First-principles data

We ran HSE06 hybrid DFT on HfNbTi2O8 (space group Cmm2, No. 35) and found that its total magnetic moment per atom is 0.08 μB/atom.
When α-LiH2N (space group I-4) is calculated with HSE06@PBE, the calculated minimum direct energy gap is 5.059 eV.
We ran PET-OMAD-S (machine-learned potential) on a two-dimensional crystal of Sn2ZnO3 (isotropic in-plane strain of +2%) and found that its wavenumber of the lowest-lying optical phonon at the Brillouin zone centre (negative if imaginary) is 37.06 cm^-1.
When Ba3Mn2MoO9 (space group P63/mmc, No. 194) is calculated with PBE+U, the highest spin moment of any atom is 4.050 Bohr magnetons.
We ran rigid-ion Morse (force field) on BaSrTi2O6 (space group R3m, No. 160) ((0001) biaxial strain, ε = +1%) (remark: doubtful) and found that its mean atomic volume is 12.7 Å³/atom.
Experimentally, Cd0.5Zn0.5S0.5Se0.5 (wurtzite, P63mc) has a band gap of 2.45 eV (film, 300 K, optical transmission). When CdZnSSe (space group Pmm2) (+2.25% biaxial strain in the (100) plane, other dimensions held) is calculated with HSE06@PBE, the calculated minimum direct energy gap is 1.692 eV.
We ran DFT (PBEsol) on a two-dimensional crystal of Al6Se5S and found that its conduction band minimum below the vacuum level is 3.97 eV.
We ran HSE06@PBE on a two-dimensional crystal of Sb2STe2 (isotropic in-plane strain of +1.5%) (remark: doubtful: the k-points may have missed a band edge, or a crossing of bands) and found that its calculated minimum direct energy gap is 1.313 eV.
When GaAlP2 (space group P3m1, No. 156) (+3% uniaxial strain parallel to [0001]) is calculated with DFT-LDA, the static relative permittivity is 11.7.
Experiment gives Si (Fd-3m) a shear modulus of 66.2 GPa and a microindentation hardness of 1100 kgf/mm² (293 K, as cast). Experiment gives Si (diamond, Fd-3m) a Poisson's ratio of 0.27 (single crystal, 300 K). Experiment gives Si (phase not stated) a Young's modulus of 160 GPa (polycrystal, microscale structure). When hexagonal diamond Si (space group P63/mmc, No. 194) is calculated with SCC-DFTB (tight binding), the shear modulus (VRH average) is 61.86 GPa, the E_Hill is 153.3 GPa, the structural energy difference relative to the Ia-3 form is -192.7 meV atom⁻¹, the polycrystalline Poisson's ratio ν (Hill average) is 0.239 and the theoretical Vickers hardness (Hv, empirical model) is 9.341 GPa.
When Ba2TiSnO6 (space group Fm-3m, No. 225) is calculated with DFT-LDA, the density ρ is 6.842 g/cm3, the mean nearest-neighbor separation is 2.148 Å, the lattice parameter along the a axis is 8.049 Å and the average nearest-neighbor distance at the 12-coordinate Ba site is 2.846 Å.
When HgTi3 (space group Pm-3m) is calculated with PBE+SOC (remark: doubtful: it includes the strain energy of another functional's geometry), the heat of formation is -0.29 eV per atom.
When CsH2SbO4 (space group P21) (-2.25% biaxial strain in the (001) plane) is calculated with DFT (PBE) (remark: doubtful), the hole effective mass (harmonic mean over directions) is 8.402 m₀.
We ran PW91 on Sc2PCl3 (space group P4/mmm, No. 123) (+3% axial strain along [110] at fixed cross-section) and found that its near-Fermi-level density of states (DOS, window half-width ≈ 0.2 eV) is 0.375 states/eV per atom, its ΔE vs. the undeformed cell is 7.335 meV atom⁻¹ and its σ_uniaxial (tensile > 0) is 3.204 GPa.
When β-BaCu2S2 is calculated with PET-MAD-S 1.6 (machine-learned potential) (remark: without LO-TO splitting), the highest phonon wavenumber at q = 0 (without LO–TO splitting) is 296 cm^-1.
When Ge3BiGaTe6 (space group R3m, No. 160) ((0001) biaxial strain, ε = +2.4%) is calculated with vdW-DF-cx, the calculated band gap is 0.00 eV.